Q: What does DFT (r2SCAN) give for ZnHfO$_3$ in R-3 (remark: without LO-TO splitting)?
A: The highest-frequency Γ mode without LO–TO splitting is 670 1/cm.

Task: estimate the DFT (r2SCAN) result for Ba3Ca3Sr2Ta4O18 in P-6.
Answer: theoretical band gap E$_g$ 4.34 eV

Q: What does DFT (PBEsol) give for Mo2RuAl9 in P312?
A: The ΔE$_f$ is -0.24 eV per atom.

Q: What does DFT (r2SCAN) give for BeHg$_6$Te$_7$ in R3m (remark: without LO-TO splitting)?
A: The highest-frequency Γ mode without LO–TO splitting is 460 1/cm.

Q: What does PET-OMat-S (machine-learned potential) give for Sr$_4$N$_2$HI in R-3m (in the unit cell of Ba$_4$N$_2$HI)?
A: The lowest ω$_{opt}$(Γ) (< 0 if imaginary) is 20.31 1/cm.

Q: What does r²SCAN+rVV10 give for ordered MoS$_{0.5}$Te$_{1.5}$ in P-3m1 ((0001) biaxial strain, ε = -1%)?
A: The lowest ω$_{opt}$(Γ) (< 0 if imaginary) is 15.79 1/cm.

Task: estimate the M08-HX result for Cd$_4$Hg$_2$STe$_5$ in P3m1 ((0001) biaxial strain, ε = -1%).
Answer: theoretical band gap E$_g$ 2.43 eV

Task: estimate the DFT (LDA) result for InAl$_2$PAs$_2$ in Immm.
Answer: DOS within ~0.2 eV of E$_F$ 0.374 states/eV per atom

Q: What does AM05 give for CsAlSi in P-6m2?
A: The theoretical E$_g$ (direct) is 0.602 eV.

When TiO2 (I41/amd) is measured, the refractive index is 2.52 (anatase, powder, pigment). When TiO2 (I41/amd) is measured, the exciton binding is 0.18 eV (for the direct exciton, relative to the direct gap, at 20 K, by photoemission and ellipsometry, on an n-doped single crystal).
Q: What does HSE06+BSE give for anatase TiO2 in I41/amd?
A: The lowest direct exciton binding energy is 0.326 eV, the energy of the lowest optically active exciton is 3.632 eV and the 589 nm refractive index with excitonic contributions included is 2.559.

Task: estimate the PET-MAD-S 1.6 (machine-learned potential) result for B2PAs in P-4m2 (at 8 GPa).
Answer: average volume per atom 12.0 A^3/atom

Task: estimate the HISS result for CdZn$_2$Se$_3$ in P3m1.
Answer: theoretical E$_g$ (direct) 2.272 eV

Q: What does HISS give for HgF in I4/mmm?
A: The theoretical band gap E$_g$ is 2.29 eV.

As measured, TiAu4 (I4/m) has a = 6.459 Å (NiMo4 type).
Q: What does DFT (r2SCAN) give for TiAu$_4$ in I4/m?
A: The lattice parameter along the a axis is 6.533 angstrom, the lattice constant c is 3.972 angstrom, the theoretical density is 16.37 g/cm3, the average nearest-neighbor distance ⟨d$_{NN}$⟩ is 2.807 angstrom, the minimum first-shell coordination distance d$_{min}$ of Au is 2.798 angstrom and the longest Au bond length in the first coordination shell is 3.034 angstrom.

Q: What does r²SCAN+rVV10 give for Mg4HfAg in P4/mmm (remark: doubtful: it relaxed to a cell whose proportions differ from the given one's by over 8%)?
A: The theoretical band gap E$_g$ is 0.00 eV.

Q: What does DFT (PBEsol) give for Ba2PbF6 in Immm (-0.8% biaxial strain in the (010) plane) (remark: without LO-TO splitting)?
A: The highest-frequency Γ mode without LO–TO splitting is 310 1/cm.

Q: What does DFT (r2SCAN) give for K$_6$Hg$_3$O in C2/m (at 1 gigapascals) (remark: without LO-TO splitting)?
A: The highest-frequency Γ mode without LO–TO splitting is 302 1/cm.

Q: What does rigid-ion Morse (force field) give for Ba$_3$NiO$_4$ in R-3c (-1.2% axial strain in the [11-20] direction)?
A: The lowest ω$_{opt}$(Γ) (< 0 if imaginary) is 36.97 1/cm.

Experimentally, CdSe (P63mc) at ambient pressure has a Poisson's ratio of 0.37, a longitudinal speed of sound of 3.86 km/s (single crystal, 300 K, piezoelectrically active mode), a transverse speed of sound of 1.54 km/s (300 K) and a Debye temperature of 181 K.
Q: What does DFT (PBEsol) give for NaCl-type CdSe (at 0.5 gigapascals)?
A: The C44 is 25.29 GPa, the isotropic Poisson ratio (VRH) is 0.317, the longitudinal acoustic velocity (polycrystalline average) is 4.012 km s⁻¹, the S-wave velocity of the polycrystalline material is 2.075 km s⁻¹ and the θ$_D$ from elastic constants is 246.0 K.

Q: What does hybrid DFT (HSE06) give for Sb$_2$O$_5$ in Fdd2 ((001) biaxial strain, ε = +2%)?
A: The theoretical E$_g$ (direct) is 2.550 eV.

Q: What does SCAN+rVV10 give for RbAuS in P-6m2 (on the lattice of RbAgS)?
A: The theoretical band gap E$_g$ is 0.00 eV.

Task: estimate the hybrid DFT (HSE06) result for ordered MgSn$_{0.75}$Ge$_{0.25}$N$_2$ in P1 (remark: doubtful: it includes the strain energy of another functional's geometry).
Answer: energy of mixing ΔE$_{mix}$ (reference states: MgGeN$_2$ and MgSnN$_2$, both in space group Pna21) 9.485 meV atom⁻¹

Task: estimate the DFT (r2SCAN) result for CsLi$_2$P in Pmmn.
Answer: average volume per atom 25.1 A^3/atom

Q: What does DFT (r2SCAN) give for GaAl$_2$BN$_4$ in I-4 (at 9 gigapascals)?
A: The average volume per atom is 9.1 A^3/atom.